DFT results

DFT (r2SCAN) gives SrBiO3 in C2/m a shear modulus of 49 GPa and a Young's modulus of 131 GPa.
DFT-PBEsol predicts that BaTi2O5 in C2 has a shear modulus of 68 GPa and a Young's modulus of 174 GPa.
DFT (r2SCAN) predicts that SiC in P63 has a shear modulus of 189 GPa and a Young's modulus of 442 GPa. In the lab, SiC (phase not stated) shows a shear modulus of 187 GPa (ceramic). In the lab, SiC (α, P63mc) shows a Young's modulus of 450 GPa (pressureless-sintered dense commercial ceramic).
r²SCAN+rVV10 gives LiSbSeS in Cc a shear modulus of 17 GPa and a Young's modulus of 43 GPa.
DFT (r2SCAN) predicts that ScTaC in F-43m has a shear modulus of 72 GPa and a Young's modulus of 185 GPa.
r²SCAN+rVV10 gives W3MoS8 in P-6m2 a shear modulus of 42 GPa and a Young's modulus of 103 GPa.
DFT (r2SCAN) predicts that Si2ON2 in Aea2 has a shear modulus of 106 GPa and a Young's modulus of 266 GPa. As measured, Si2ON2 (Cmc21) has a shear modulus of 90.6 GPa (polycrystal, 100% dense, ultrasonic pulse-echo overlap and resonance) and a Young's modulus of 220 GPa (ceramic, hot-pressed).
r²SCAN+rVV10 predicts that ordered MoTe1.5Se0.5 in P21/m has a shear modulus of 30 GPa and a Young's modulus of 72 GPa.
r²SCAN+rVV10 predicts that KBa4Sr3Bi3Te3 in R3 has a shear modulus of 18 GPa and a Young's modulus of 46 GPa.
DFT (r2SCAN) predicts that Ta4Os in I4/m has a shear modulus of 93 GPa and a Young's modulus of 248 GPa.
r²SCAN+rVV10 gives NaNO3 in Pnma a shear modulus of 14 GPa and a Young's modulus of 36 GPa. In experiments on NaNO3 (nitratine, R-3c), the shear modulus is 12 GPa (single crystal, 298 K, isotropic average).
r²SCAN+rVV10 gives BeP2N4 in R-3 a shear modulus of 148 GPa and a Young's modulus of 369 GPa.